Pb<sub>2</sub>OF<sub>2</sub> (Cmmm, No. 65) | HSE06@PBE | computed smallest valence-to-conduction band gap at the same k-point: 2.566 eV
6H-silicon carbide | DFT (PBEsol) | electron effective mass m*: 0.49 mₑ; vs measured: electron mass 0.61 m_e (6H)
P2Se5 (Fdd2) | PBE+D3(BJ) | E<sub>f</sub>: 0.15 eV/atom
ordered In<sub>0.75</sub>Al<sub>0.25</sub>N (P3m1, No. 156) | DFT (PBEsol) | computed E<sub>gap</sub>: 0.23 eV
AlB<sub>5</sub>N<sub>3</sub>P<sub>3</sub> (P3m1, No. 156) | DFT (LDA) | atomic volume: 9.3 Å³ per atom
InGa<sub>2</sub>Sb<sub>2</sub>As (P3m1, No. 156), pressurized to 6 GPa | DFT (PBEsol) | computed smallest valence-to-conduction band gap at the same k-point: 0.232 eV
Ni<sub>7</sub>Al<sub>2</sub>Ge<sub>2</sub> (P-6m2, No. 187), under biaxial strain of -0.75% in the (0001) plane | DFT (PBEsol) | electronic DOS in a window of about ±0.4 eV centered on the Fermi energy: 0.505 states/eV per atom | energy relative to the unstrained structure: 1.890 meV/atom | ⟨σ<sub>∥</sub>⟩ (tension positive): -3.412 GPa
Na<sub>2</sub>H<sub>2</sub>OTe (Pm, No. 6) | DFT (LDA) | directionally averaged hole effective mass (harmonic mean): 0.665 mₑ
Zr<sub>2</sub>PtCu (P4/mmm, No. 123) | EAM (force field) | G<sub>H</sub>: 38.04 GPa | Young's modulus (Voigt–Reuss–Hill average): 104.1 GPa | elastic stiffness constant C<sub>11</sub>: 148.9 GPa | elastic stiffness constant C<sub>12</sub>: 112.6 GPa | elastic stiffness constant C<sub>13</sub>: 125.7 GPa | elastic stiffness constant C<sub>33</sub>: 166.8 GPa
orthorhombic tridymite (SiO2) (C2221), +1.2% uniaxial strain along [100] | non-SCC DFTB (tight binding) | atomic volume: 14.1 Å³ per atom; vs measured: unstrained SiO2 (C2221): volume 15.08 Å³/atom (diffraction)
SiCl<sub>3</sub> (C2/m, No. 12) | r2SCAN+rVV10 | computed E<sub>gap</sub>: 5.38 eV
Ga2GeSiO7 (Cm) | DFT (PBEsol) | E<sub>f</sub>: -2.09 eV/atom